Nb₃N₂ (Immm) | r²SCAN | average volume per atom: 12.4 Å^3/atom
ZrNbTc (I4mm) | r²SCAN | average volume per atom: 17.9 Å^3/atom
β-Ti₂Se | r²SCAN | average volume per atom: 16.2 Å^3/atom [measured: Ti2Se (Pnnm): volume 16.46 Å³/atom (diffraction)]
Fe₆GaAl (Cmmm) | r²SCAN | average volume per atom: 12.1 Å^3/atom